First-principles data

[DFT-PBEsol] KRbCa2AsSb (P4mm): Hill shear modulus = 9.88 GPa, modulus of elasticity (Hill average) = 25.64 GPa, c11 = 43.23 GPa, c12 = 4.43 GPa, c13 = 15.28 GPa
[DFT-PBEsol] NbFe2In (Fm-3m), -1% biaxial strain in the (110) plane: density of states within about 0.2 eV of the Fermi energy = 0.313 states/eV per atom, average Fermi velocity = 1.703 10⁵ m/s, E_strained − E_unstrained = 3.452 meV/atom, mean in-plane stress σ_∥ (positive = tensile) = -4.074 GPa
[revTPSS] NiCuAl₂ (R3m, #160): density of states within about 0.2 eV of the Fermi energy = 0.351 states/eV per atom
[MS-PBEl] CuAl2-type Ta₂Ni: volume per atom = 15.3 Å^3/atom; vs experimental value: volume 15.69 Å³/atom (diffraction)
[optB86b-vdW] ordered SrS₀.₅Se₀.₅ (P4/mmm, #123), under biaxial strain of -2.25% in the (110) plane: E_strained − E_unstrained = 12.93 meV/atom, mean in-plane stress σ_∥ (positive = tensile) = -3.314 GPa
[DFT-r2SCAN] Au₂AgZn (P4mm, #99): density of states within about 0.2 eV of the Fermi energy = 0.254 states/eV per atom, average Fermi velocity = 11.96 10⁵ m/s, direction-averaged Drude plasma frequency = 8.249 eV, intraband plasma energy for polarisation parallel to the basal plane = 8.315 eV, unscreened plasma frequency along c = 8.116 eV, (ρλ)_avg over directions = 9.467 10⁻¹⁶ Ω m²
[DFT-PBEsol] NiCu (Pm3̄m, #221) (remark: without LO-TO splitting): highest Γ-point phonon frequency = 275 cm⁻¹
[DFT-r2SCAN] ScRhCuAu (Pmmm, #47), with the lattice vectors of ScRhPtAu: avg. NN distance r_NN = 2.803 Å, mean bond length between the Cu site and its 12 nearest neighbours = 2.827 Å